DFT results

Calculations on Ce5Hf2O12 (space group C2/m) with r²SCAN yield a formation energy of -3.75 eV/atom. With r²SCAN, we obtain for TaWRe2 (space group Fm-3m, no. 225) a formation energy of -0.22 eV/atom. In experiments on LaSb (NaCl type, Fm-3m), the formation enthalpy is -70.8 kcal/mol. Calculations on CsCl-type lanthanum antimonide (no spin) with r²SCAN yield a formation energy of -1.21 eV/atom. With r²SCAN, we obtain for cesium platinide (space group P63/mmc, no. 194) a formation energy of -0.08 eV/atom. Measurements on Pt3Sn (Pm-3m) find a formation enthalpy of -200 kJ/mol (give or take 0.022, at 298 K, by direct calorimetry). Calculations on L12 Pt3Sn (space group Pm-3m) with DFT-LDA yield a formation energy of -0.39 eV/atom. Calculations on GdHfGe (space group P4/nmm, no. 129) with r²SCAN yield a formation energy of -0.72 eV/atom. With r2SCANh, we obtain for Sr24Ti7SnO40 (space group I-4m2, no. 119) a formation energy of -3.12 eV/atom. With B3LYP, we obtain for La7Ag8ScO16 (space group R-3m, no. 166) a formation energy of -2.45 eV/atom. Calculations on BiSbTeSe2 (space group R3m, no. 160) with rev-vdW-DF2 yield a formation energy of -0.27 eV/atom. With r²SCAN, we obtain for Hf4Zr2C5 (space group C2/m, no. 12) a formation energy of -1.02 eV/atom. With r²SCAN, we obtain for La3Pd3Zn3H2 (space group P-62m, no. 189) (no spin) a formation energy of -0.61 eV/atom. With r²SCAN, we obtain for Zn8TeSe7 (space group F-43m, no. 216) a formation energy of -0.80 eV/atom. With r2SCAN+rVV10, we obtain for chromyl fluoride (space group P21/c, no. 14) a formation energy of -2.02 eV/atom. With r²SCAN, we obtain for DyNiGe2 (space group Cmcm, no. 63) a formation energy of -0.75 eV/atom. With r²SCAN, we obtain for Zr24W7MoN48 (space group Cm, no. 8) a formation energy of -1.41 eV/atom. With r2SCAN+rVV10, we obtain for Li7Sr3 (space group P4/mbm) (no spin) a formation energy of 0.01 eV/atom.